When ordered ZnS0.5Se0.25Te0.25 in I-4, #82 is calculated with PET-MAD-S 1.6 (machine-learned potential), the VRH shear modulus G is 30.10 GPa, the modulus of elasticity (Hill average) is 77.84 GPa, the elastic stiffness constant C11 is 87.83 GPa, the elastic stiffness constant C12 is 49.68 GPa, the elastic stiffness constant C13 is 50.09 GPa and the elastic stiffness constant C33 is 88.25 GPa. When hexagonal CrSi2 (uniaxially strained by +3% along [11-20]) is calculated with MACE-MPA-0 (machine-learned potential), the volume per atom is 12.1 Å3/atom. In experiments on unstrained CrSi2 (P6422), the volume is 12.02 Å³/atom (diffraction). We ran GGA-PBEsol on Cu2PdZn4 in I4/mmm, #139 and found that its volume per atom is 14.2 Å3/atom. We ran HSE on SrMg4Sc in F-43m and found that its bulk modulus B0 is 36 GPa. When HfSnO4 in I41/amd, #141 is calculated with GGA-PBEsol (remark: without LO-TO splitting), the highest optical phonon frequency at Γ is 835 cm^-1. We ran AM05 on Au3Zn in P63/mmc, #194 and found that its electronic DOS in a window of about ±0.2 eV centered on the Fermi energy is 0.293 states/eV per atom. We ran PET-OMat-S+D3(BJ) (machine-learned potential) on Ca6SeS5 in P-62m, #189 (remark: without LO-TO splitting) and found that its highest optical phonon frequency at Γ is 307 cm^-1. We ran r²SCAN+D3(BJ) on ordered BeBr1.5I0.5 in P1, #1 and found that its volume per atom is 29.0 Å3/atom. We ran GGA-PBEsol on LaSeF in P63/mmc, #194 (remark: without LO-TO splitting) and found that its highest optical phonon frequency at Γ is 306 cm^-1. When InGaY4Sb6 in Cm is calculated with GGA-PBEsol, the volume per atom is 33.6 Å3/atom. We ran DD-PBE0 on TiSi2O6 in C2, #5 and found that its theoretical energy gap is 7.85 eV. We ran SevenNet-l3i5 (machine-learned potential) on ordered LiBa0.5Sr0.5Sb in P-3m1, #164 and found that its formation energy from the elements is -0.96 eV/atom. When Cu3Au-type Pt3Sn is calculated with HISS+SOC, the theoretical energy gap is 0.00 eV. When Mg6Hf2ZrIn3 in C2/m, #12 (external pressure of 4 GPa) is calculated with r²SCAN, the volume per atom is 20.1 Å3/atom. When AgAlGeSe2S2 in C2, #5 is calculated with GGA-PBEsol, the volume per atom is 22.8 Å3/atom. We ran r²SCAN+D3(BJ) on NbO2 in R3m, #160 and found that its electronic DOS in a window of about ±0.2 eV centered on the Fermi energy is 0.733 states/eV per atom and its mean magnitude of the group velocity on the Fermi surface is 2.340 10⁵ m/s. We ran r²SCAN on ordered K0.5Li0.5BO2 in I-4, #82 (remark: doubtful: the cell and its end members may not have kept one structure) and found that its enthalpy of mixing ΔH_mix from the I-42d end members KBO2 and LiBO2 is 169.9 meV per atom. When ordered MgS0.25Se0.5Te0.25 in P-4m2, #115 (uniaxially strained by -0.8% along [110]) is calculated with PET-OMat-S (machine-learned potential), the volume per atom is 27.6 Å3/atom. When Sr2MnZnO2Se2 in Cm is calculated with r²SCAN+rVV10 (remark: doubtful), the hole eff. mass (directional harmonic avg.) is 1.121 m_0. We ran DSH on ordered In0.625Al0.375P in Cm, #8 and found that its theoretical Eg (direct) is 2.315 eV. We ran GGA-PBEsol on Gd2In in P63/mmc, #194 and found that its formation energy from the elements is -0.43 eV/atom. We ran MACE-MPA-0 (machine-learned potential) on TaPt2 in Cmcm, #63 and found that its lowest optical phonon frequency at Γ (imaginary shown as negative) is 52.37 cm^-1. We ran PET-OMAD-S (machine-learned potential) on Ru3CuAl2 in P3m1 and found that its bulk modulus B0 is 187 GPa. When ZnV2N4 in Fd-3m, #227 is calculated with r²SCAN, the volume per atom is 10.0 Å3/atom.